compound & space group & case & theory & remark & result & observed \\
\hline
HfSSe & P3m1 & - & PBE+D3(BJ) & - & computed largest gap near E$_F$ 0.542 eV; computed E$_{gap}$ (HOMO-LUMO) 0.542 eV & - \\
B1 HRb & - & - & SCAN & - & computed largest gap near E$_F$ 3.267 eV; computed E$_{gap}$ (HOMO-LUMO) 3.267 eV & optical gap 4.91 eV (at an unstated temperature, by optical transmission) \\
Sr2Ca2SiGe & Pmn21 & - & DFT-LDA & - & computed largest gap near E$_F$ 0.325 eV; computed E$_{gap}$ (HOMO-LUMO) 0.325 eV & - \\
cubic S$_3$SeZn$_4$ & P$\bar{4}$3m & - & HSE06@PBE & - & computed largest gap near E$_F$ 3.028 eV; computed E$_{gap}$ (HOMO-LUMO) 3.028 eV & - \\
tetragonal Mg$_3$O$_4$Zn & P4/mmm & neutral $\mathrm{H_{i}}$, +1.6% biaxial strain in the (001) plane, 32-atom supercell & DFT-LDA & - & computed largest gap near E$_F$ 1.474 eV; computed E$_{gap}$ (HOMO-LUMO) 0.000 eV & - \\
tetragonal MoO$_8$Pb$_2$W & I$\bar{4}$ & neutral $\mathrm{v_{Pb}}$ (site 2 of 2), supercell of 24 atoms & r2SCAN meta-GGA & - & computed largest gap near E$_F$ 1.734 eV; computed E$_{gap}$ (HOMO-LUMO) 0.934 eV & - \\
B20 GeRu & - & $\mathrm{Si_{Ge}}$, 1-in-16 replacement & HSE06@PBE & - & computed largest gap near E$_F$ 0.563 eV; computed E$_{gap}$ (HOMO-LUMO) 0.563 eV & undoped GeRu (B20 cubic, P213): band gap 0.15 eV (ceramic, electrical resistivity) \\
KLaHf2O6 & I-42m & Na substituting for K, 1 in 4 & DFT (PBEsol) & - & computed largest gap near E$_F$ 4.075 eV; computed E$_{gap}$ (HOMO-LUMO) 4.075 eV & - \\
orthorhombic GeHfO$_4$ & Cmmm & neutral $\mathrm{v_{Ge}}$, supercell of 24 atoms & DFT (PBE) & - & computed largest gap near E$_F$ 2.588 eV; computed E$_{gap}$ (HOMO-LUMO) 0.158 eV & - \\
orthorhombic RuS$_2$ & Pnnm & $\mathrm{Co_{Ru}}$, 1-in-8 replacement & HSE06 hybrid DFT & - & computed largest gap near E$_F$ 1.035 eV; computed E$_{gap}$ (HOMO-LUMO) 1.035 eV; total spin magnetic moment of the cell 1 μ_B; maximum local spin moment 1.067 μ_B & undoped RuS2 (Pa-3): band gap 1.22 eV (single crystal, optical absorption) \\
GaN & P63mc & neutral N vacancy, under +4.5% of biaxial strain in the (0001) plane, 36-atom cell & DFT-LDA & - & computed largest gap near E$_F$ 1.754 eV; computed E$_{gap}$ (HOMO-LUMO) 0.000 eV & undoped GaN (P63mc): band gap 3.4 eV (bulk) \\
orthorhombic MgO$_3$Zn$_2$ & Cmc2$_1$ & - & HSE06@PBE & - & computed largest gap near E$_F$ 3.457 eV; computed E$_{gap}$ (HOMO-LUMO) 3.457 eV & MgO3Zn2 (alloy, P63mc): band gap 3.99 eV (film, optical transmission) \\
SiGe & R3m & P substituting for Si (next to 1 Ge and 3 Si), under +0.5% of biaxial strain in the (0001) plane ({111} on the underlying cubic axes), 6.25% P & GFN1-xTB (tight binding) & - & computed largest gap near E$_F$ 0.202 eV; computed E$_{gap}$ (HOMO-LUMO) 0.000 eV & Si0.5Ge0.5 (alloy, amorphous): optical gap 1.43 eV (film, hydrogenated a-Si,Ge:H, about 50 at.% Ge, magnetron sputtered, Tauc plot) \\
monoclinic Si & C2/m & $\mathrm{Bi_{Si}}$ (site 2 of 4), 1-in-32 replacement & GFN1-xTB (tight binding) & - & computed largest gap near E$_F$ 0.286 eV; computed E$_{gap}$ (HOMO-LUMO) 0.000 eV & undoped Si (cubic, Fd-3m): band gap 1.11 eV \\
In2AlP2As & Imm2 & neutral As vacancy, 30-atom cell & r2SCAN meta-GGA & - & computed largest gap near E$_F$ 1.111 eV; computed E$_{gap}$ (HOMO-LUMO) 0.000 eV & - \\
NiBi2TiS6 & R3 & Pb substituting for Bi (site 2 of 2), 1 in 8 & HSE06 hybrid DFT & not the ground state; doubtful: the moment doesn't fit the electron count, so bands are partly filled on this k-mesh & computed largest gap near E$_F$ 1.068 eV; computed E$_{gap}$ (HOMO-LUMO) 0.000 eV; total spin magnetic moment of the cell 7.498 μ_B; maximum local spin moment 1.500 μ_B & - \\
rhombohedral As$_3$Ga$_2$In & R3 & $\mathrm{Ti_{In}}$ (site 2 of 2), 1-in-4 replacement & HSE03 & doubtful & computed largest gap near E$_F$ 0.284 eV & - \\
CdTe & - & - & RPBE+D3 & - & computed largest gap near E$_F$ 0.917 eV; computed E$_{gap}$ (HOMO-LUMO) 0.917 eV & band gap 1.56 eV (bulk) \\
NaLiC2 & C2 & - & r2SCAN meta-GGA & - & computed largest gap near E$_F$ 3.755 eV; computed E$_{gap}$ (HOMO-LUMO) 3.755 eV & - \\
trigonal Al$_3$In$_2$N$_6$Y & P3m1 & $\mathrm{O_{N}}$ (site 1 of 6), 1-in-24 replacement & DFT (PBE) & - & computed largest gap near E$_F$ 1.019 eV; computed E$_{gap}$ (HOMO-LUMO) 0.000 eV & - \\
tetragonal HfO$_8$TiZr$_2$ & I$\bar{4}$ & neutral $\mathrm{v_{O}}$ (3-fold site), supercell of 24 atoms & r2SCAN meta-GGA & - & computed largest gap near E$_F$ 2.526 eV; computed E$_{gap}$ (HOMO-LUMO) 0.804 eV & - \\
rhombohedral AlGa$_2$InO$_6$ & R3 & neutral $\mathrm{Al_{In}}$, supercell of 40 atoms & HSE06@PBE & - & computed largest gap near E$_F$ 4.336 eV; computed E$_{gap}$ (HOMO-LUMO) 4.336 eV & - \\
MoTe$_4$W & - & free-standing 2D crystal, +0.8% in-plane biaxial strain & HSE06 hybrid DFT & - & computed largest gap near E$_F$ 1.489 eV; computed E$_{gap}$ (HOMO-LUMO) 1.489 eV & - \\
BaTiSi3O9 & P-6c2 & neutral Ti interstitial, 28-atom cell & r2SCANh & - & computed largest gap near E$_F$ 2.923 eV; computed E$_{gap}$ (HOMO-LUMO) 0.633 eV; total spin magnetic moment of the cell 4 μ_B; maximum local spin moment 2.259 μ_B & - \\